Computed values

C2SiZr in P3m1, #156 was studied in PET-MAD-S 1.6 (machine-learned potential) (remark: without LO-TO splitting), where its top zone-centre optical mode equals 914 cm-1.
S6SeSn2TaTeV in P3m1, #156 was studied in rVV10, where its unit cell dimension a equals 3.627 angstrom, its c-axis length equals 24.38 angstrom, its density ρ equals 5.189 g cm⁻³, its average nearest-neighbor distance equals 2.569 angstrom, its distance from sulfur to the closest atom in its first coordination shell equals 2.375 angstrom and its maximum distance from S to its first-shell neighbors equals 2.596 angstrom.
Within r²SCAN, IScSe2Sn in I-4m2, #119 is found to have an electron effective mass m* of 0.22 m₀.
Within PBEsol+D3(BJ), Ga8S3Se3Te2 in P3m1, #156 is found to have a formation energy of -0.50 eV/atom.
Within GGA-PBEsol, AlAs3GaIn in Pmm2, #25 (+1.5% strain along [001], no Poisson relaxation) is found to have an orientationally averaged effective hole mass (harmonic average) of 0.075 m₀.
Within SCAN, NbTa in P4/mmm is found to have a minimum optical phonon frequency ω_min at the Γ point (imaginary modes negative) of 125.0 cm-1.
NaTiNBr in R3m (+2% biaxial strain in the (11-20) plane) was studied in GGA-PBE, where its DOS within ~0.2 eV of EF equals 0.323 states/eV per atom, its average Fermi velocity equals 1.823 10⁵ m/s, its electron spin polarization in an energy window around EF equals 60.37 % and its highest spin magnetic moment among all atomic sites equals 1.036 μB.
Within GGA-PBE, hexagonal MnPtGa in P63/mmc (no spin) is found to have a DOS within ~0.4 eV of EF of 1.766 states/eV per atom and an energy relative to the FM-initialized state of 1061 meV per Mn atom.
ScGe2SbTe5 in P3m1 was studied in MACE-MPA-0 (machine-learned potential) (remark: doubtful: it includes the strain energy of another functional's geometry), where its formation energy equals -0.42 eV/atom.
MnNi6Pt in P4/mmm, #123 was studied in GGA-PBE, where its formation energy equals -0.06 eV/atom.
As measured, SnSb (Fm-3m) has a volume of 28.79 Å³/atom (diffraction). rock-salt SnSb in Fm-3m was studied in GGA-PBE, where its atomic volume equals 29.6 Å^3/atom.
Measurements on AlN (P63mc) find a band gap of 6.2 eV (adamantine, 300 K). 2H-aluminum nitride was studied in B3LYP, where its theoretical energy band gap equals 6.01 eV.
Within GGA-PBE, GePb2Sn in P3m1, #156 is found to have a DOS within ~0.2 eV of EF of 0.599 states/eV per atom and an average Fermi velocity of 5.929 10⁵ m/s.
Within AM05, CoFePd in P3m1, #156 ([0001] axis strained uniaxially by +2%) is found to have a DOS within ~0.2 eV of EF of 1.237 states/eV per atom, an average Fermi velocity of 2.364 10⁵ m/s, an electron spin polarization in an energy window around EF of -72.80 % and a highest spin magnetic moment among all atomic sites of 2.690 μB.
AuBr2Na in R-3m, #166 was studied in r²SCAN, where its formation energy equals -0.87 eV/atom.
Within PET-OMat-S (machine-learned potential), Ga2La in P6/mmm, #191 ((0001) in-plane biaxial strain of +0.75%) is found to have a minimum optical phonon frequency ω_min at the Γ point (imaginary modes negative) of 44.18 cm-1.
Within GGA-PBE, Cu4MgO5 in I-4m2, #119 (remark: doubtful: it includes the strain energy of another functional's geometry) is found to have a formation energy of -0.77 eV/atom.
Within GGA-PBEsol, C14 Mn2Ta ((0001) in-plane biaxial strain of -0.8%) (remark: without LO-TO splitting) is found to have a top zone-centre optical mode of 331 cm-1.
SeTeZn2 in R3m, #160 was studied in PET-MAD-S 1.6 (machine-learned potential), where its atomic volume equals 25.6 Å^3/atom.
PdPt4 in R-3m, #166 ((0001) in-plane biaxial strain of +0.8%) was studied in GGA-PBE, where its DOS within ~0.2 eV of EF equals 1.902 states/eV per atom, its strain energy per atom equals 1.889 meV/atom and its average in-plane stress (tensile positive) equals 2.326 GPa.
Within LDA (VWN), AlNbO4 (aluminum niobate) in Cmmm, #65 is found to have an orientationally averaged effective hole mass (harmonic average) of 1.572 m₀.
Within r²SCAN, NbTiMoN3 in Amm2 (+0.8% biaxial strain in the (001) plane) is found to have an atomic volume of 10.3 Å^3/atom.
Experiment gives SiC (phase not stated) a density of 3.2 g/cm³ (fibre). Within r²SCAN, SiC (silicon carbide) in P-6m2, #187 is found to have a density ρ of 3.701 g cm⁻³, an average nearest-neighbor distance of 2.083 angstrom, a unit cell dimension a of 2.856 angstrom, a c-axis length of 2.546 angstrom and a minimum Si–neighbor distance d_min of 2.083 angstrom.
AlGa3Sb4 in Amm2, #38 was studied in HSE06@PBE, where its theoretical energy band gap equals 1.00 eV.
Within PW91, Ir4Pd4GeSi7 in Pm (remark: doubtful: it includes the strain energy of another functional's geometry) is found to have a formation energy of -0.59 eV/atom.
A freestanding sheet of GaTe (gallium telluride) was studied in GGA-PBEsol, where its theoretical energy band gap equals 1.54 eV.
Within GLLB-SC, periclase (magnesium oxide) ([110] axis strained uniaxially by +0.75%) is found to have an electron effective mass m* of 0.40 m₀.
Ni3O4Zn in R-3m, #166 was studied in GGA-PBEsol, where its net magnetic moment μ equals 0.00 μ_B/atom.
BiInSe2Te in R3m, #160 was studied in PET-OMAD-S+D3(BJ) (machine-learned potential), where its minimum optical phonon frequency ω_min at the Γ point (imaginary modes negative) equals 48.24 cm-1.
CoCl2 (cobalt chloride) in P-3m1, #164 was studied in rVV10, where its net magnetic moment μ equals 1.00 μ_B/atom.
Within rSCAN, A15 GeTa3 in Pm-3n, #223 is found to have a DOS within ~0.2 eV of EF of 1.010 states/eV per atom.
A freestanding sheet of BiI6Sb was studied in DFT-LDA, where its theoretical energy band gap equals 2.24 eV.